First-principles data

formula & space group & case & functional & remark & result & experimental value \\
\hline
SrAl & I4/mmm & - & PBEsol & - & density of states within about 0.2 eV of the Fermi level 0.706 states/eV per atom & - \\
B19 TiPd & Pmma & +1.12% shear strain between [001] and [100] & SevenNet-l3i5 (machine-learned potential) & without LO-TO splitting & highest zone-center phonon frequency 197 cm⁻¹ & - \\
InB$_{4}$P$_{3}$As$_{2}$ & No. 160 & at 6 GPa & PBEsol & - & density of states within about 0.2 eV of the Fermi level 0.166 states/eV per atom & - \\
TaS$_{2}$H & No. 160 & - & rVV10 & - & hole mass (harmonic mean over directions) 0.994 m_e; shear modulus (Hill average) 34.72 GPa; Young's modulus (Hill average) 87.29 GPa; elastic constant C11 224.5 GPa; elastic constant C12 71.13 GPa & - \\
Al$_{2}$BP$_{3}$ & No. 119 & - & WC & - & computed smallest direct gap 0.995 eV & - \\
K$_{2}$YO$_{6}$I & No. 225 & (001) in-plane biaxial strain of +3%, no out-of-plane cell relaxation & HSE06 & without LO-TO splitting & highest zone-center phonon frequency 762 cm⁻¹ & - \\
Ti$_{6}$Al$_{2}$O & No. 225 & - & MS-PBEl & - & formation energy -0.83 eV per atom & - \\
Mg$_{2}$C$_{3}$ & No. 58 & - & r²SCAN+D3(BJ)-ATM & - & mean electronic relative permittivity 5.150; long-wavelength refractive index (mean over directions) 2.269 & - \\
Bi$_{2}$Sb$_{4}$O$_{8}$S & No. 2 & - & LDA (VWN) & doubtful: it includes the strain energy of another functional's geometry & energy of mixing from Bi6O8S and Sb6O8S in the R-3 structure 0.405 meV/atom & - \\
Mo$_{3}$In & No. 123 & - & HSE06 & - & computed band gap 0.00 eV & - \\
chalcopyrite ZnSiN$_{2}$ & - & biaxially strained by +2% in the (110) plane & HSE06 & - & computed band gap 4.48 eV & - \\
AgCu$_{5}$ & No. 47 & - & HSEsol & - & density of states within about 0.2 eV of the Fermi level 0.221 states/eV per atom & - \\
HHgCl3 & P-1 & at 3 GPa & HSE06+D3 & without LO-TO splitting & highest zone-center phonon frequency 2658 cm⁻¹ & - \\
FeB-type MnB & No. 62 & biaxially strained by -1% in the (100) plane & PET-OMat-S (machine-learned potential) & - & volume 8.3 Å³ per atom & unstrained MnB (Pnma): volume 8.59 Å³/atom (300 K, diffraction) \\
NbPdAl & No. 194 & - & SevenNet-0 (machine-learned potential) & - & lowest optical phonon at the zone centre (negative if imaginary) 47.64 cm⁻¹ & - \\
Al4Sn & I4/m & - & HSE06 & - & volume 18.6 Å³ per atom & - \\